{"compound": "NbNiPt", "space_group": "Pmmm, #47", "system": "superlattice with a 1 + 1 repeat", "method": "GGA-PBEsol", "V/N [Å³/atom]": 14}
{"compound": "Y4AgAuMg2", "space_group": "P4/mmm, #123", "system": "superlattice with a 1 + 1 repeat", "method": "GGA-PBEsol", "V/N [Å³/atom]": 24}
{"compound": "SrAgBi", "space_group": "P63mc", "method": "GGA-PBEsol", "V/N [Å³/atom]": 28, "experiment": "SrAgBi (P63/mmc): volume = 29.10 Å³/atom (diffraction)"}
{"compound": "PdCuTe2Se2", "space_group": "P2", "system": "2 + 2 superlattice", "method": "GGA-PBEsol", "V/N [Å³/atom]": 21}
{"compound": "Cd2TeSSe4", "space_group": "C2/m", "system": "1 + 1 superlattice", "method": "r²SCAN", "V/N [Å³/atom]": 25}
{"compound": "rutile WO2", "method": "GGA-PBEsol", "V/N [Å³/atom]": 11, "experiment": "WO2 (P21/c): volume = 11.09 Å³/atom (diffraction)"}
{"compound": "WMoRuRh", "space_group": "P4mm, #99", "system": "superlattice with a 3 + 3 repeat", "method": "GGA-PBEsol", "V/N [Å³/atom]": 14}
{"compound": "NiPtAl4", "space_group": "P4/mmm, #123", "system": "superlattice with a 1 + 1 repeat", "method": "EAM (force field)", "V/N [Å³/atom]": 17}
{"compound": "Mg2Au4AlGa", "space_group": "P-3m1", "system": "1 + 1 superlattice", "method": "GGA-PBEsol", "V/N [Å³/atom]": 18}
{"compound": "YLu", "space_group": "P-3m1, #164", "system": "superlattice with a 4 + 4 repeat", "method": "GGA-PBEsol", "V/N [Å³/atom]": 29}
{"compound": "MgMnMo2O8", "space_group": "P-1, #2", "system": "superlattice with a 2 + 2 repeat", "method": "r²SCAN", "remark": "not the ground state", "V/N [Å³/atom]": 11}
{"compound": "NaCuBrI", "space_group": "P3m1, #156", "method": "HSE", "V/N [Å³/atom]": 32}
{"compound": "Cu2PdAuSn2", "space_group": "P4/nmm, #129", "system": "superlattice with a 2 + 2 repeat", "method": "r²SCAN", "V/N [Å³/atom]": 17}
{"compound": "YZn2Al2", "space_group": "P4/nmm, #129", "method": "PET-MAD-S 1.6 (machine-learned potential)", "V/N [Å³/atom]": 18}
{"compound": "Ru6Al5Ge", "space_group": "Cmmm", "method": "MACE-MPA-0 (machine-learned potential)", "V/N [Å³/atom]": 14}
{"compound": "Ba4Hg3Ga", "space_group": "Pmm2, #25", "method": "GGA-PBEsol", "V/N [Å³/atom]": 35}
{"compound": "CaCuAuSn2", "space_group": "P2/m, #10", "system": "superlattice with a 1 + 1 repeat", "method": "HSE", "V/N [Å³/atom]": 23}
{"compound": "TaTiSi", "space_group": "P4/nbm, #125", "system": "superlattice with a 2 + 2 repeat", "method": "HSE03", "V/N [Å³/atom]": 16}
{"compound": "Pd4Ag2ZnHg", "space_group": "P4/mmm, #123", "system": "superlattice with a 1 + 1 repeat", "method": "GGA-PBEsol", "V/N [Å³/atom]": 16}
{"compound": "Pt2Al3", "space_group": "P-3m1, #164", "method": "MACE-MPA-0 (machine-learned potential)", "V/N [Å³/atom]": 16}
{"compound": "scheelite-type CaMoO4", "space_group": "I41/a, #88", "method": "HSE", "V/N [Å³/atom]": 13, "experiment": "volume = 12.98 Å³/atom (diffraction)"}
{"compound": "cubic BaSnO3", "method": "GGA-PBEsol", "V/N [Å³/atom]": 14, "experiment": "volume = 13.87 Å³/atom (diffraction)"}
{"compound": "Ti2Ru3Bi2", "space_group": "R3m, #160", "method": "r²SCAN", "V/N [Å³/atom]": 18}
{"compound": "NiPtO4", "space_group": "P-3m1", "system": "1 + 1 superlattice", "method": "r2SCAN+rVV10", "V/N [Å³/atom]": 11}